According to HSE06 with spin-orbit coupling where it matters, at 300 K, NaY2Mg2AsS4 (#12) (carriers: holes) has a density of states effective mass of holes calculated with the HSE06 hybrid functional of 0.98 m_e. According to DFT (r2SCAN), orthorhombic strontium stannate (#62) has a V/N of 13.2 Å³ per atom. In experiments on SrSnO3 (Pnma), the volume is 13.13 Å³/atom (diffraction).